Calculated properties

crystal, space group, functional, K_0 [GPa], experiment
MgSiN2, P3m1, GGA-PBE, 150, MgSiN2 (Pna21): bulk modulus = 184 GPa (powder)
MoSiC2, P3m1, PET-OMat-S (machine-learned potential), 206, -
Ir2Co3Al5, P-6m2, PET-OMat-S (machine-learned potential), 117, -
SnPb3Si, R3m, PET-MAD-S 1.6 (machine-learned potential), 39, -